DFT results

Formula & Symmetry & Case & Method & Remark & Net magnetic moment [μB/atom] & expt. \\
\hline
tetragonal CoNi2Zn & P4/mmm & - & LDA & - & 0.56 & - \\
tetragonal Ti2Mn2VFeAl2 & P-4m2 & - & PBEsol & doubtful & 0.08 & - \\
NiGe3S4 & Pmmm & on the lattice of SnGe3S4 & PBEsol & - & 0.18 & - \\
Mn2NiSn & P4/mmm & - & r2SCAN & - & 1.99 & Mn2NiSn (alloy, Fm-3m): saturation moment per atom 0.7 μB (3 K, SQUID M(H) extrapolated from 7 T to zero field) \\
Co6RhNi & Pmm2 & - & LDA (VWN) & - & 1.35 & - \\
Mo4Rh8Co3Ni & Cm & - & HSE06 & - & 0.42 & - \\
tetragonal ZrTa2Fe3 & P4/mmm & - & PBEsol & - & 0.32 & - \\
rhombohedral BaOsF6 & R-3m & at 10 GPa & PBEsol+SOC & - & 0.17 & - \\
tetragonal Ca2VO4 & I4/mmm & on the lattice of Sr2VO4 & PBEsol & - & 0.12 & - \\
MoCo2Pt & I4/mmm & at 2.5 GPa & PBEsol & - & 0.00 & - \\
monoclinic Co3CuNi4 & Cm & +3% biaxial strain in the (001) plane & PBEsol & - & 0.94 & - \\
tetragonal americium dioxide (AmO2) & I4_1/amd & - & SCAN+rVV10 & - & 1.67 & - \\